DFT results

Q: What does HSE give for 8H-SZn ((11-20) plane strained biaxially by -2.4%)?
A: The volume per atom is 19.4 Å³/atom.
When unstrained SZn (8-layer polytype, P63mc) is measured, the volume is 19.71 Å³/atom (diffraction).

Task: estimate the PET-OMat-S (machine-learned potential) result for FeO4Sb (I41md).
Answer: volume per atom 11.5 Å³/atom

Task: estimate the HSE result for C4Hf2ScTa (P2/m).
Answer: calculated band gap 0.00 eV

Q: What does PET-OMAD-S (machine-learned potential) give for Nb5WC3N3 (P3m1)?
A: The volume per atom is 10.8 Å³/atom.

Q: What does LDA give for Kr (Im-3m)?
A: The CBM effective mass is 0.40 mₑ.
Experiment gives Kr (solid, Fm-3m) an electron mass of 0.5 m_e (from Wannier series of methyl iodide impurity, impurity absorption spectra).

Task: estimate the PBEsol+U result for Ba2MnS6U (Fm-3m).
Answer: calculated band gap 0.47 eV

Q: What does r²SCAN+SOC give for SY (Fm-3m) (in the unit cell of LaS)?
A: The density of states within about 0.2 eV of the Fermi energy is 0.539 states/eV per atom.

Task: estimate the r²SCANh result for MgCdSe2 (I-42d).
Answer: calculated band gap 2.67 eV

Task: estimate the GGA-PBEsol result for Cr4Fe (I4/m).
Answer: ΔE_f 0.08 eV/atom

Task: estimate the LAK result for Ni2Se3 (R-3) (-1% biaxial strain in the (0001) plane).
Answer: density of states within about 0.2 eV of the Fermi energy 0.584 states/eV per atom

Q: What does MS0 give for CGe2Si (R-3m) (1 GPa)?
A: The calculated band gap is 0.00 eV.

Q: What does HSE give for InPbSb (Cm)?
A: The calculated band gap is 0.00 eV.

Task: estimate the r²SCAN result for Au2Cu3 (R-3m).
Answer: volume per atom 14.3 Å³/atom

Q: What does LDA give for SSiU (P4/nmm) ((001) plane strained biaxially by +2.4%)?
A: The volume per atom is 18.3 Å³/atom.
As measured, unstrained SSiU (P4/nmm) has a volume of 19.59 Å³/atom (diffraction).

Q: What does TM give for CNNbZr (Pmma)?
A: The density of states within about 0.2 eV of the Fermi energy is 0.236 states/eV per atom.

Task: estimate the OFR2 result for TaIr (Pm-3m).
Answer: density of states within about 0.2 eV of the Fermi energy 1.270 states/eV per atom and average Fermi velocity 4.887 10⁵ m/s

Q: What does HSE give for CdCu2GeTe4 (I-4) ((001) plane strained biaxially by -1.5%)?
A: The calculated band gap is 0.44 eV.

Task: estimate the r²SCAN result for CaN4Sr (C2) (8 GPa).
Answer: density of states within about 0.2 eV of the Fermi energy 0.395 states/eV per atom

Task: estimate the r²SCAN result for Ru3Ni (I4/mmm) (at 2 GPa).
Answer: volume per atom 12.8 Å³/atom

Task: estimate the r²SCAN result for Hf3NbO8 (P-4m2) ((001) plane strained biaxially by -2.25%) (remark: doubtful: the average over energy may be far from the value at the Fermi level itself, and can even change the other way).
Answer: density of states within about 0.4 eV of the Fermi energy 0.313 states/eV per atom

Task: estimate the r²SCAN result for Al3As2B3Sb4 (P3m1).
Answer: lattice parameter a 3.923 Å, lattice parameter c 19.66 Å, theoretical density 4.755 g cm⁻³, mean nearest-neighbour distance 2.341 Å, minimum first-shell coordination distance d_min of Al 2.429 Å and longest Al bond length in the first coordination shell 2.670 Å

Q: What does HSE give for Cd5Hg3S8 (P3m1) (P3m1 ordering, 12% unlike pairs)?
A: The calculated band gap is 0.94 eV.

Task: estimate the GGA-PBEsol result for GaInNSb (Pmmm).
Answer: density of states within about 0.2 eV of the Fermi energy 0.560 states/eV per atom and average Fermi velocity 6.363 10⁵ m/s

Q: What does BLYP give for cubic CoLaO3 (Pm-3m)?
A: The volume per atom is 11.8 Å³/atom.
Experimentally, it has a volume of 11.15 Å³/atom (diffraction).

Q: What does PET-OMAD-S (machine-learned potential) give for AuIr2Zr (P4/mmm)?
A: The bulk modulus is 240 GPa.

Task: estimate the WC result for MgY2SiN4 (I-42m).
Answer: CBM effective mass 0.30 mₑ

Task: estimate the TASK result for CdGeSe4Zn (I-4) ((001) plane strained biaxially by -3%).
Answer: CBM effective mass 0.25 mₑ

Task: estimate the optB88-vdW result for CuPo (F-43m).
Answer: bulk modulus 46 GPa

Task: estimate the r²SCAN+D3(BJ) result for AtBr2Cl (Cmc21).
Answer: CBM effective mass 0.80 mₑ

Task: estimate the GGA-PBEsol result for Pb4SSeTe2 (I4/mmm).
Answer: total-energy difference E − E(ordered P4/mmm) -14.78 meV atom⁻¹

Task: estimate the mBJ result for BiNaO6PbTi (F-43m) (remark: doubtful).
Answer: directionally averaged hole effective mass (harmonic mean) 1.824 mₑ

Task: estimate the PET-OMat-S (machine-learned potential) result for Mg3Nb6O11 (P-3m1) (+0.75% biaxial strain in the (10-10) plane).
Answer: volume per atom 12.4 Å³/atom
As measured, unstrained Mg3Nb6O11 (P-3m1) has a volume of 11.80 Å³/atom (diffraction).